1. trigonal AlBP₂ [P3m1], +1% strain applied along the [112̄0] axis: HSE computed energy gap 1.15 eV
2. monoclinic Cd₃HgZn₂Te₃Se₃ [Cm]: HSE computed energy gap 1.09 eV
3. hexagonal HfTi₅N₆ [P6̄m2]: GGA-PBEsol computed energy gap 0.00 eV
4. cubic ordered Sc₀.₇₅Al₀.₂₅N [Pm3̄m], P = 10 GPa: HSE computed energy gap 1.35 eV
5. monoclinic GeSe₂O₆ [P2₁/c]: HSE computed energy gap 5.82 eV; vs lab value: band gap = 5.27 eV (powder, optical diffuse reflectance)
6. cubic TlPN₂ [Fd3̄m]: DD-PBE0 computed energy gap 1.91 eV
7. tetragonal Ba₃In₂O₅Se [P4/mmm]: HSE computed energy gap 1.44 eV
8. cubic La₃AlO [Pm3̄m], [110], [001] shear strain component = +1.12%: HISS computed energy gap 0.00 eV
9. AuInTe2 [I-42m]: HSE computed energy gap 1.80 eV
10. monoclinic ordered AgAlS₀.₅Te₁.₅ [C2]: HSE computed energy gap 2.14 eV
11. trigonal Ba₂Mg₂O₂SeTe [P3m1]: HISS computed energy gap 3.36 eV
12. Hf2ZrS2Te4 [C2/m]: rMS-RPBEl computed energy gap 0.00 eV